1. AlB2-type WB2: BLYP (remark: without LO-TO splitting) highest phonon wavenumber at q = 0 (without LO–TO splitting) 793 1/cm
2. BaMgF2I2 in Cm: DFT (PBE) computed band gap 2.7 eV
3. moissanite-6H (SiC), started as P63mc: hybrid DFT (HSE06) computed band gap 3.0 eV [experiment: band gap 3.0 eV (6H, 300 K)]
4. zinc-blende FeN in F-43m: DFT (r2SCAN) D(E) averaged from about 0.2 eV below to about 0.2 eV above EF 0.548 states/eV per atom, mean Fermi speed 4.081 10⁵ m/s
5. calcite-type CdCO3: DFT (LDA) computed band gap 2.6 eV
6. MoN in P63/mmc, +3% biaxial strain in the (0001) plane: PET-OMat-S (machine-learned potential) strain-induced change in total energy 36.10 meV atom⁻¹, average in-plane stress (tensile positive) 17.98 GPa
7. MoSSe in P3m1, on the lattice of HfSSe: DFT (LDA) mean Fermi speed 1.654 10⁵ m/s
8. chalcopyrite AgGaSe2 in I-42d, -1.2% biaxial strain in the (001) plane: CHGNet 0.3.0 (machine-learned potential) (remark: without LO-TO splitting) highest phonon wavenumber at q = 0 (without LO–TO splitting) 175 1/cm [experiment: unstrained AgGaSe2 (I-42d): highest zone-centre phonon 252.1 cm⁻¹ (polarised infrared spectroscopy)]
9. Cd2SSe in P3m1, +1% biaxial strain in the (0001) plane: PET-OMat-S+D3(BJ) (machine-learned potential) average volume per atom 27 Å³ per atom
10. ordered Hf0.75Ti0.25O2 in Pmm2: DFT (PBE) cell length a 3.531 Å, lattice parameter b 7.133 Å, lattice parameter c 5.258 Å, D_calc 8.920 g/cm³, average distance from each atom to its closest neighbor 1.997 Å
11. W2PtSe2Te4 in P3m1: rev-vdW-DF2 D(E) averaged from about 0.2 eV below to about 0.2 eV above EF 0.415 states/eV per atom
12. CdMn2O3 in C2/m, spins ferromagnetic: DFT (PBEsol) cell length a 16.56 Å, lattice parameter b 3.170 Å, lattice parameter c 5.574 Å, D_calc 6.489 g/cm³, average distance from each atom to its closest neighbor 2.202 Å, angle β between the conventional lattice vectors a and c 109.0 deg
13. ordered Mg0.5Zn0.5O in R-3m, -1% biaxial strain in the (0001) plane: DFT (PBE) computed Eg (direct) 2.107 eV [experiment: Mg0.5Zn0.5O (alloy, P63mc): band gap 4.5 eV (film)]
14. IrPd2Ni5Si8 in Pm: PET-OMAD-S (machine-learned potential) average volume per atom 13 Å³ per atom
15. Fe2CoNi in P2/m: EAM (force field) lowest zone-centre optic mode frequency (negative when imaginary) 76.88 1/cm
16. AgNi3Al4 in P4/mmm: rVV10 D(E) averaged from about 0.2 eV below to about 0.2 eV above EF 0.337 states/eV per atom